Computed values

We ran PBE+SOC on HfPtSi2 (space group Pmmm) (on the lattice of TiPtSi2) and found that its N(E) within ~0.2 eV of EF is 0.436 states/eV per atom and its ⟨vF⟩ is 5.647 10⁵ m/s. In the lab, unstrained Ge3N4 (γ, spinel, Fd-3m) shows a density of 6.57 g/cm³. When γ-germanium nitride (+3% axial strain in the [001] direction) is calculated with DFT (PBEsol), the mass per unit volume is 6.404 g/cm^3, the mean nearest-neighbour distance is 1.935 Å, the min. N–1NN distance is 1.914 Å, the distance from nitrogen to the furthest atom in its first coordination sphere is 2.037 Å and the strain averaged over the two transverse directions is -0.846 %. When ZnLa₄As₄O (space group No. 215) (under biaxial strain of +3% in the (001) plane) is calculated with DFT (PBEsol), the mass per unit volume is 6.116 g/cm^3, the mean nearest-neighbour distance is 2.440 Å, the min. La–1NN distance is 2.400 Å, the distance from lanthanum to the furthest atom in its first coordination sphere is 2.400 Å and the strain perpendicular to the (001) plane is -1.961 %. When OsSr₂GeO₆ (space group No. 225) is calculated with MACE-MPA-0 (machine-learned potential), the Voigt–Reuss–Hill shear modulus is 77.84 GPa, the E_VRH is 200.5 GPa, the C11 is 256.9 GPa, the C12 is 108.2 GPa, the C44 is 80.24 GPa and the Hill-averaged Poisson ratio is 0.288. When Ti₂LaBaO₆ (space group No. 225) (lattice parameters set to BaLaFe₂O₆ values) is calculated with DFT (PBEsol), the N(E) within ~0.2 eV of EF is 0.216 states/eV per atom. When TaBiBa₂O₆ (space group No. 123) is calculated with DFT (PBE), the cell length a is 4.331 Å, the lattice constant c is 8.725 Å, the mass per unit volume is 7.719 g/cm^3, the mean nearest-neighbour distance is 2.273 Å, the min. Ba–1NN distance is 3.052 Å and the distance from barium to the furthest atom in its first coordination sphere is 3.096 Å. When Cd₃Mn₃O₈ (space group No. 12) (-0.75% axial strain in the [010] direction) is calculated with DFT (PBEsol), the distance from oxygen to the furthest atom in its first coordination sphere is 2.272 Å and the strain averaged over the two transverse directions is 0.188 %. We ran optB88-vdW on ordered ZnS₀.₅Se₀.₅ (space group No. 216) and found that its formation energy per atom is -0.89 eV per atom. In experiments on unstrained CsPbI3 (orthorhombic Pnma), the bulk modulus is 27.7 GPa (298 K, synchrotron XRD). We ran PET-OMAD-S+D3(BJ) (machine-learned potential) on CsPbI3 (space group Pm-3m) (on the lattice of CsPbBr3) and found that its bulk elastic modulus is 41 GPa. We ran HSE06 hybrid DFT on AlInO₃ (space group No. 161) (lattice parameters set to GaAlO₃ values) and found that its calculated direct band gap is 4.482 eV. When CsCu2Cl3 (space group Cmcm) (+4.5% biaxial strain in the (001) plane) is calculated with DFT (PBE), the me* is 0.43 mₑ. When ordered Sc₀.₄In₀.₂Al₀.₄N (space group No. 166) is calculated with DFT (PBE), the harmonic mean of the directional hole effective masses is 0.622 mₑ. We ran r2SCAN meta-GGA on Ba3PtCrO6 (space group C2/c) and found that its highest spin moment of any atom is 3.620 μB. We ran r2SCAN meta-GGA on ordered PbSe₀.₅Te₀.₅ (space group No. 6) (under biaxial strain of +1.5% in the (010) plane) (remark: doubtful) and found that its elastic strain energy is 2.686 meV/atom. When AsSbCl₃I₃ (space group No. 143) is calculated with MACE-MPA-0+D3(BJ) (machine-learned potential), the lowest q = 0 optical phonon frequency ν_opt (minus sign if imaginary) is 38.64 1/cm. When MnFeNi2 (space group Imm2) (+1% biaxial strain in the (100) plane) is calculated with DFT (PBEsol), the N(E) within ~0.4 eV of EF is 1.373 states/eV per atom, the highest spin moment of any atom is 2.357 μB, the elastic strain energy is 1.648 meV/atom and the half-trace of the in-plane stress tensor (compression negative) is 2.376 GPa. We ran DFT (PBE) on ordered AlAs₀.₅Sb₀.₅ (space group No. 115) and found that its C13 is 39.99 GPa, its C33 is 88.57 GPa, its C44 is 43.08 GPa, its Hill-averaged Poisson ratio is 0.246, its Vickers hardness (empirical model) is 5.213 GPa and its vL (polycrystal) is 5.143 km s⁻¹. We ran PBE+D3(BJ) on ReMo₂S₆ (space group No. 156) (under biaxial strain of -1.5% in the (0001) plane) and found that its strain perpendicular to the (0001) plane is 1.363 %. When Pt₃ZrS₄Se₄ (space group No. 10) is calculated with HSE06 hybrid DFT, the calculated direct band gap is 1.126 eV. When ordered Si₀.₅Ge₀.₅ (space group No. 160) (under biaxial strain of +0.5% in the (0001) plane) is calculated with GFN1-xTB (tight binding), the mean atomic volume is 23.3 Å³/atom. We ran GW (G0W0@PBE) on ordered Sn₀.₂₅Si₀.₇₅ (space group No. 115) and found that its calculated direct band gap is 0.928 eV. When ordered W₀.₂₅Mo₀.₇₅O₃ (space group No. 6) (under biaxial strain of -0.5% in the (001) plane) is calculated with rev-vdW-DF2, the distance from tungsten to the furthest atom in its first coordination sphere is 2.048 Å and the strain perpendicular to the (001) plane is 0.832 %. We ran vdW-DF on CuSr₂O₄ (space group No. 139) (+1.5% axial strain in the [001] direction) (remark: doubtful) and found that its N(E) within ~0.2 eV of EF is 0.610 states/eV per atom. When GeSb2Se2Te2 (space group R-3m) is calculated with r2SCAN+rVV10, the N(E) within ~0.2 eV of EF is 0.114 states/eV per atom. We ran DFT (PBEsol) on NiAl₅Ta₂Ti₂ (space group No. 99) and found that its mean atomic volume is 15.2 Å³/atom. We ran r2SCAN meta-GGA on SrKCO₃F (space group No. 187) (+4.5% axial strain in the [0001] direction) and found that its elastic strain energy is 8.826 meV/atom and its tension-positive uniaxial stress is 3.640 GPa. When ZrTiN2 (space group P-6m2) (+0.75% biaxial strain in the (0001) plane) is calculated with DFT (PBE), the N(E) within ~0.2 eV of EF is 0.266 states/eV per atom. When GaScYN₃ (space group No. 44) is calculated with optB88-vdW, the harmonic mean of the directional hole effective masses is 0.605 mₑ. We ran DFT-LDA on a sheet of CuBr2 and found that its net spin moment is 0.20 μB/atom. We ran DFT (PBEsol) on Pd3IrPt2Ge3 (space group Pm) (-3% biaxial strain in the (010) plane) and found that its mean atomic volume is 14.8 Å³/atom. When Al₂InP₂As (space group No. 156) (+2.25% [11̄00]/[112̄0] shear strain) is calculated with LAK, the calculated energy band gap is 1.31 eV. Measurements on SrTiO3 (Pm-3m) find an electron mass of 1.5 mₑ (a cyclotron mass, at a low temperature, by quantum oscillations, on electron-doped single crystals). We ran r2SCAN meta-GGA on cubic strontium titanate (under biaxial strain of -1.5% in the (111) plane) and found that its me* is 0.59 mₑ.